First-principles data

Formula & Symmetry & Case & Functional & Remark & Result & experiment \\
\hline
Hg2Sn2Se3Te & Amm2 & - & HSE06 & doubtful: it includes the strain energy of another functional's geometry & energy of formation -0.2 eV/atom & - \\
Pb2 S2 Se1 Zn1 & Cmc2₁ & - & WC & - & hole mass (harmonic mean over directions) 0.768 m_e & - \\
Al1 As1 S1 Si1 & P3m1 & (0001)-plane biaxial strain: +0.5% & r²SCAN+D3(BJ) & - & mean electron mass 0.53 m_e & - \\
LaScO3 & P2/c & - & PBEsol & doubtful & hole mass (harmonic mean over directions) 2.256 m_e & - \\
Ba1 Pd1 Sn3 & I4mm & - & HSE06 & - & calculated band gap 0.0 eV & - \\
Sc3CoAg2 & P4/mmm & +1.5% biaxial strain in the (001) plane & LAK & - & net moment 0.1 μB/atom & - \\
Ge1 S3 Sn1 & P3̄1m & - & rev-vdW-DF2 & - & volume 23 Å³/atom & Ge1 S3 Sn1 (P21/c): volume = 24.47 Å³/atom (diffraction) \\
Mn5Pt & Cmmm & +2.25% shear strain between [001] and [100] & PBEsol & - & density of states within about 0.4 eV of the Fermi level 1.004 states/eV per atom; energy relative to the unstrained cell 4.164 meV/atom; shear stress 5.063 GPa & - \\
Ge2SeTe & - & sheet, +1.5% uniaxial strain along a shortest lattice vector & HSE06 & doubtful & electron affinity 3.5 eV & - \\
C2 Cs1 Cu1 & P4₂/mmc & - & B1WC & - & volume 28 Å³/atom & - \\
Be1 Ge1 Na2 P2 & P3m1 & - & HSE06 & - & volume 20 Å³/atom & - \\
cubic antiperovskite Ba₃SnO & - & (110)-plane biaxial strain: +1.2% & PBE0-1/3 & doubtful: the k-mesh, or the interpolation on it, may be too coarse & calculated band gap 0.6 eV & - \\
Au2 Mo1 & Cmcm & in the MoPd₂ lattice & PBEsol+DMFT & - & largest lasting moment of a d shell in the paramagnet 0.237 μB; largest instantaneous moment of a d shell 1.808 μB; mass enhancement of the quasiparticles 1.152 & - \\
Au1 Ni2 Sn2 & P3m1 & - & PET-OMat-S (machine-learned potential) & without LO-TO splitting & top optical phonon 225 cm-1 & - \\
Hf5Mn4Fe & P4/mmm & - & HISS & doubtful: it relaxed to a cell whose proportions differ from the given one's by over 8% & volume 18 Å³/atom & - \\
F1 H5 Rb2 Sn1 & I4mm & - & PBEsol & - & lowest optical phonon at the zone centre (negative if imaginary) 63.71 cm⁻¹ & - \\